DFT results

In the lab, Bi2Se3 (R-3m) shows a formation enthalpy of -140.2 kJ/mol. When rhombohedral Bi$_2$Se$_3$ is calculated with vdW-DF (remark: doubtful: it includes the strain energy of another functional's geometry), the formation energy is -0.35 eV/atom. When the (100) surface of HfO2 [Pca21] (5.2 Å film) is calculated with HSE06@PBE, the ionization potential is 8.62 eV. We ran PBEsol on a (001)-oriented surface of monoclinic LiAg$_2$ [P2/m] (13.8 Å film) and found that its work function is 4.06 eV. When a Ni substitutional on Al (next to 10 Al and 3 Co) in hexagonal Co$_2$Al$_5$ [P6$_3$/mmc] (1 in 20) is calculated with r2SCAN, the substitution energy is 0.76 eV. We ran SevenNet-0 (machine-learned potential) on hexagonal TaNbC$_2$ [P-6m2] and found that its volume is 11.7 Å³/atom. When a Zn substitutional on Ag in cubic Cu$_3$AgI$_4$ [P-43m] (1 in 4) is calculated with PET-OMat-S+D3(BJ) (machine-learned potential), the substitution energy is 0.54 eV. We ran r2SCAN on orthorhombic CoWP [Pnma] and found that its density of states within about 0.4 eV of the Fermi level is 0.552 states/eV per atom. When an atomically thin sheet of PdPtBrCl$_3$ is calculated with LDA, the calculated band gap is 1.22 eV. We ran PBEsol on a (101)-oriented surface of tetragonal BaSrCl$_4$ [P4/mmm] (16.3 Å film) and found that its mean distance to the nearest neighbour is 3.024 Å, its distance between the film's outermost nuclei is 14.49 Å and its shortest distance between two atoms is 2.972 Å. We ran PBE on tetragonal Pb$_2$TeS [P4/mmm] and found that its volume is 31.7 Å³/atom. We ran LDA on rhombohedral NiClI [R3m] and found that its magnetic moment is 0.60 μB/atom. Experiment gives HfSiO4 (I41/amd) a volume of 10.73 Å³/atom (diffraction). We ran PBE on hexagonal HfSiO$_4$ [P6$_3$mc] and found that its volume is 23.3 Å³/atom.